CuMnNiF6 (No. 102) by DFT-r2SCAN -> largest atomic spin magnetic moment 4.510 Bohr magnetons
PbFe2TiO6 (R3) by DFT-PBEsol -> largest atomic spin magnetic moment 3.635 Bohr magnetons
BaFeC2O6 (R-3c) by PBE+U -> largest atomic spin magnetic moment 3.760 Bohr magnetons
copper pyrovanadate (No. 12) by PBE+U -> largest atomic spin magnetic moment 0.660 Bohr magnetons [lab value: Cu2V2O7 (Fdd2): ordered moment = 0.84 μB (for Cu, 5 K, neutron powder diffraction)]